Simulation summary

formula & symmetry & system & measured & functional & remark & result \\
\hline
layered LiCoO2 & R-3m, #166 & - & - & PBE+U & - & single-crystal elastic constant C33 222 GPa; single-crystal elastic constant C44 54.0 GPa; single-crystal elastic constant C66 130 GPa \\
Ag2Mo2O7 & P-1 & - & - & B3LYP & it relaxed far from the starting structure & formation energy -1.62 eV atom⁻¹ \\
CsCl-type LuIr & - & - & a = 3.332 Å (CsCl type) & HSEsol & - & unit cell dimension a 3.312 Å \\
Ba3V2O8 & R-3m & - & - & GGA-PBEsol & - & formation energy -2.96 eV atom⁻¹ \\
alpha-Gd & - & - & shear modulus 21.8 GPa (α, hcp, 300 K), Young's modulus 54.8 GPa (α (hcp), 300 K), Poisson's ratio 0.254 (hcp), C11 66.7 GPa (α, hcp, single crystal, 298 K, adiabatic), C12 25 GPa (α, hcp, single crystal, 298 K, adiabatic), C13 21.32 GPa (hexagonal, single crystal, 298 K) & vdW-DF2 & - & shear modulus (isotropic average) 20.0 GPa; polycrystalline Young's modulus E 50.2 GPa; isotropic Poisson's ratio 0.252; single-crystal elastic constant C11 62.4 GPa; single-crystal elastic constant C12 22.9 GPa; single-crystal elastic constant C13 16.5 GPa \\
beta-Cs2SO4 & - & - & formation enthalpy -349.8 kcal/mol (298 K) & vdW-DF3-opt2 & - & formation energy -2.02 eV atom⁻¹ \\
Ba9SrTi10O30 & P4, #75 & - & - & HSE & - & optical dielectric constant 4.92 \\
wakefieldite (CeVO4) & - & - & bulk modulus 125 GPa (zircon, powder, 300 K, high-pressure synchrotron XRD) & PBE+D3 & - & bulk modulus K 111 GPa \\
NaCl-type YSb & - & - & a = 6.165 Å (NaCl type) & optB86b-vdW & - & unit cell dimension a 6.154 Å \\
L21-Ni2TiAl & - & - & a = 5.87 Å (Cu2AlMn type (L21)) & RPBE & - & unit cell dimension a 5.947 Å \\
NdFeO3 perovskite & - & on the r2SCAN+U structure & optical gap 2.06 eV (orthorhombic) & CAM-B3LYP & 4f levels left out & calculated minimum direct energy gap 6.72 eV \\
B1 CaO & - & - & bulk modulus 113 GPa & rev-vdW-DF2 & - & bulk modulus K 112 GPa \\